Mg$_3$B$_2$S$_6$ in Pnnm / MACE-MPA-0 (machine-learned potential) / energy of formation -0.95 eV/atom
ScAl3O6 in Cm / DFT (PBEsol) / volume 10.4 Å³/atom
Mo$_4$Se$_7$S in Cm / PBE+D3(BJ) / energy of formation -0.72 eV/atom
lanthanum titanium bismuth oxide (La$_2$TiBiO$_6$) in R3 / PBE+U / computed band gap 0.62 eV
CoAl2O4 in Fd-3m, +3.6% biaxial strain in the (001) plane / HSE06 hybrid DFT / computed smallest direct gap 5.182 eV / largest spin moment on one atom 2.522 μB; vs experimental value: CoAl2O4 (Fd-3m): band gap 3.9 eV (powder, nanostructure, diffuse reflectance); unstrained CoAl2O4 (spinel, Fd-3m): ordered moment 2.4 μB (powder, for Co, 1.6 K, zero-field 59Co NMR with measured hyperfine coupling)
Ir-Rh compound IrRh in P$\bar{3}$m1 / MACE-MPA-0 (machine-learned potential) / energy of formation 0.05 eV/atom
cubic PbTiO$_3$ in Pm$\bar{3}$m / PBE0 / computed smallest direct gap 3.515 eV
RbNaHI in P4mm / GW (G0W0 from LDA) / computed smallest direct gap 5.641 eV
Co$_3$PO$_7$ in R3m / PBE+U / lattice constant a 7.945 Å / lattice constant c 6.862 Å
TiSnSi$_2$O$_8$ in P3, ordering with P3 symmetry, 88% of pairs unlike / MACE-MPA-0 (machine-learned potential) / volume 19.9 Å³/atom
tungsten selenide (WSe$_3$) in P6/mmm, 8 GPa / DFT (PBE) / volume 29.3 Å³/atom
Fe$_2$PCl, two-dimensional (2D) nanosheet, +0.5% uniaxial strain along the shortest lattice vector / LDA (VWN) (remark: doubtful: the cells may differ in a second way, such as a distortion that only some of them made, so their differences needn't come from the stated change) / net moment 1.04 μB/atom
iron manganese boride (FeMnB$_8$) in P2/m / DFT (PBEsol) / density 4.606 g/cm³ / mean distance to the nearest neighbour 1.764 Å / lattice constant a 4.527 Å / lattice constant b 2.966 Å / lattice constant c 5.296 Å / β of the conventional cell 90.05 °
cesium gold sulfide (Cs$_4$Au$_6$S$_5$) in P31m, ε$_{biax}$ = +4.5% in the (0001) plane / PBEsol+D3(BJ) (remark: doubtful: it relaxed to a cell whose proportions differ from the given one's by over 8%) / volume 27.6 Å³/atom; vs experimental value: unstrained Cs4Au6S5 (P31m): volume 32.04 Å³/atom (diffraction)
NbPbSi2Ge4 in Pm / DFT (PBE) / mean distance from the Nb site to its 4 nearest neighbours 2.672 Å
C, two-dimensional (2D) nanosheet, strained -3% along both in-plane axes / DFT (PBE) (remark: doubtful) / work function 4.09 eV